Simulation summary

formula; symmetry; case; functional; remark; result; expt.
epsilon-InSe; P-6m2; -2.4% biaxial strain in the (0001) plane, other dimensions held; LDA; without LO-TO splitting; maximum zone-center phonon frequency (no LO-TO splitting) 242 cm⁻¹; unstrained InSe (P-6m2): highest zone-centre phonon = 226 cm⁻¹ (Raman scattering)
CrVO3; R-3, #148; -; MACE-MPA-0 (machine-learned potential); without LO-TO splitting; maximum zone-center phonon frequency (no LO-TO splitting) 639 cm⁻¹; -
Na3PS2Se2; P2_1, #4; -; GGA-PBEsol; -; "hole effective mass mh* harmonically averaged over directions 0.830 m₀; energy difference ΔE with respect to the Fmm2 ordered configuration 5.280 meV/atom"; -
In3NAs2; P3m1, #156; -; r²SCAN; -; calculated E_gap 0.00 eV; -